{"compound": "CaLa₂Rh", "space_group": "P6₃/mmc", "method": "r2SCAN", "volume [Å³ per atom]": 36.6}
{"compound": "half-Heusler HfRhAs", "method": "r2SCAN", "volume [Å³ per atom]": 18.4}
{"compound": "BaBe2(PO4)2", "space_group": "P-3m1", "method": "r2SCAN", "volume [Å³ per atom]": 12.7}
{"compound": "La2Ga2Al", "space_group": "P4/mbm", "method": "r2SCAN", "volume [Å³ per atom]": 25.2}
{"compound": "Mg₂CrPt₉", "space_group": "P4/mmm", "method": "r2SCAN", "volume [Å³ per atom]": 15.0}
{"compound": "Sr₈Rh₂P", "space_group": "C2/m", "method": "r2SCAN", "volume [Å³ per atom]": 39.8}
{"compound": "LaYMn₂Si₂", "space_group": "P4mm", "method": "r2SCAN", "volume [Å³ per atom]": 20.8}
{"compound": "KBe₂F₅", "space_group": "C2", "method": "r2SCAN", "volume [Å³ per atom]": 12.9}
{"compound": "RbTlSiSeS₂", "space_group": "C2/m", "method": "r2SCAN+rVV10", "volume [Å³ per atom]": 28.7}
{"compound": "Na2AuNpO6", "space_group": "C2/m", "method": "r2SCAN", "volume [Å³ per atom]": 14.2}
{"compound": "CoVAsO6", "space_group": "P-31c", "method": "r2SCAN+U", "volume [Å³ per atom]": 10.0}
{"compound": "K₄GeSiSe₆", "space_group": "P1", "method": "r2SCAN+rVV10", "volume [Å³ per atom]": 30.4}
{"compound": "C6H6AgNO3S", "space_group": "P21/c", "method": "r2SCAN+rVV10", "volume [Å³ per atom]": 10.2, "experiment": "volume = 10.59 Å³/atom (293 K, diffraction)"}
{"compound": "Sc₄RuAu₃", "space_group": "P4/mmm", "method": "r2SCAN", "volume [Å³ per atom]": 18.6}
{"compound": "La₈As₃NSe₄", "space_group": "R3̄m", "method": "r2SCAN+rVV10", "volume [Å³ per atom]": 27.4}
{"compound": "Hf₂Mn₇", "space_group": "C2/m", "method": "r2SCAN", "volume [Å³ per atom]": 15.1}